First-principles data

| formula | space group | system | theory | remark | result | observed |
|---|---|---|---|---|---|---|
| monoclinic NbTe2 | C2/m | +4.5% biaxial strain in the (010) plane | MACE-MPA-0 (machine-learned potential) | - | volume per atom 29.9 A^3/atom | unstrained NbTe2 (C2/m): volume 26.20 Å³/atom (diffraction) |
| Er3PbB | Pm-3m | - | PET-OMat-S (machine-learned potential) | - | bulk modulus B_0 65 GPa | - |
| LiNbO3-type zinc metastannate | R3c, rhombohedral | -0.75% biaxial strain in the (11-20) plane | PBEsol+D3(BJ) | doubtful | harmonic mean of the directional hole effective masses 2.840 mₑ | - |
| orthorhombic Ag2SiSeTe2 | Cmc21, orthorhombic | -1.6% biaxial strain in the (100) plane | PET-OMat-S+D3(BJ) (machine-learned potential) | - | elastic strain energy 1.740 meV/atom; mean in-plane stress σ_∥ (positive = tensile) -0.574 GPa | - |
| tetragonal Y3ZnGa2 | I4/mmm, tetragonal | I4/mmm order with 56% unlike pairs | MS-B86bl | doubtful: it includes the strain energy of another functional's geometry | formation enthalpy -0.57 eV atom⁻¹ | - |
| hexagonal ordered Hf0.75Ti0.25P | P-6m2, hexagonal | P-6m2 order with 50% unlike pairs | r²SCAN | - | formation enthalpy -1.41 eV atom⁻¹ | - |
| orthorhombic VW3Se8 | Pmm2, orthorhombic | -0.5% biaxial strain in the (010) plane | r2SCAN+D3(BJ) | - | largest Se–ligand distance in the first coordination shell 2.529 Å; (010) out-of-plane strain 0.214 % | - |
| monoclinic CsRbOsO4 | C2, monoclinic | - | r²SCAN | - | formation enthalpy -1.46 eV atom⁻¹ | - |
| CsTlRuF6 | F-43m | - | r²SCAN | - | formation enthalpy -2.31 eV atom⁻¹ | - |
| tetragonal IrCo8 | I4/mmm, tetragonal | - | r²SCAN | - | DOS within ~0.2 eV of E_F 0.778 states/eV per atom; spin polarization ratio near the Fermi energy -67.34 %; maximum spin magnetic moment on a single atom 2.009 μB | - |
| tetragonal TiMoCo3Al3 | P-4m2, tetragonal | - | PET-OMat-S (machine-learned potential) | without LO-TO splitting | highest phonon wavenumber at q = 0 (without LO–TO splitting) 422 cm-1 | - |
| tetragonal V5S4 | I4/m, tetragonal | +2.4% biaxial strain in the (100) plane, other dimensions held | TASK | - | DOS within ~0.2 eV of E_F 0.621 states/eV per atom | - |
| NaAgTlPO4 | I-4 | on the lattice of KNaTlPO4 | DFT-LDA | - | electron effective mass m* 0.65 mₑ | - |
| hexagonal LaAuSn | P63mc, hexagonal | - | GGA-PBEsol | doubtful: the average over energy may be far from the value at the Fermi level itself, and can even change the other way | DOS within ~0.2 eV of E_F 0.220 states/eV per atom | - |
| trigonal discandium carbide | P-3m1, trigonal | -1.5% biaxial strain in the (0001) plane | r²SCAN | - | calculated electronic band gap 0.00 eV | - |
| tetragonal Cr5Se4 | I4/m, tetragonal | - | r²SCAN | doubtful: a missing or small moment may come from starting with too little spin, or none | DOS within ~0.2 eV of E_F 0.375 states/eV per atom | - |